Computed values

Within EAM (force field), Mo3Ti (Pm-3n) is found to have an incompressibility of 227 GPa.
When AgCl (Fm-3m) is measured, the volume is 21.33 Å³/atom (diffraction). Within DFT (r2SCAN), chlorargyrite (AgCl) is found to have an atomic volume of 21.3 Å³ per atom.
When unstrained MgTi2O5 (Cmcm) is measured, the band gap is 3.6 eV (298 K). karrooite (MgTi2O5) (Cmcm) (-2% biaxial strain in the (100) plane) was studied in DFT (r2SCAN), where its calculated min. direct gap equals 3.291 eV.
HfSn3S8 (R-3m) (+1.5% biaxial strain in the (0001) plane) was studied in DFT-PBEsol, where its strain perpendicular to the (0001) plane equals -0.686 %.
Within HSE06+D3(BJ), Bi2TeI (R-3m) (remark: doubtful: the step to a band edge, which was taken from another method's bands, may not hold here) is found to have a calculated min. direct gap of 0.211 eV.
Within DFT (LDA), Cd2SSe (P3m1) (uniaxial strain ∥ [0001]: +1.5%, transverse dimensions constant) is found to have a calculated min. direct gap of 0.536 eV.
Within rev-vdW-DF2, Re2S3Se (P3m1) is found to have a ρ_calc of 8.390 g/cm3, an average distance from each atom to its closest neighbor of 2.424 Å, a cell parameter a of 3.181 Å, a c-axis length of 12.37 Å and an avg. NN distance at the Re site (6 neighbors) of 2.444 Å.
Measurements on CdSe (P63mc) find a volume of 28.05 Å³/atom (diffraction). Within DFT-PBE, wurtzite CdSe (P63mc) is found to have an atomic volume of 29.8 Å³ per atom.
Within PET-OMAD-S (machine-learned potential), BaPbSn2O6 (P4/mmm) is found to have an atomic volume of 13.8 Å³ per atom.
Within DFT (LDA), PtSe2 (P-3m1) (lattice fixed to that of PtS2) is found to have a softest optical mode frequency at q = 0 (negative if unstable) of 192.0 1/cm.
Within DFT-PBE, Sc4YN5 (I4/mmm) (+1% uniaxial strain along [001]) is found to have a DOS near E_F (about ±0.2 eV) of 0.023 states/eV per atom, an energy relative to the unstrained structure of 1.178 meV/atom and a tension-positive uniaxial stress of 2.991 GPa.
ZrTi3O8 (Immm) ((001) plane strained biaxially by +2%) was studied in DFT-PBE, where its calculated bandgap equals 1.88 eV.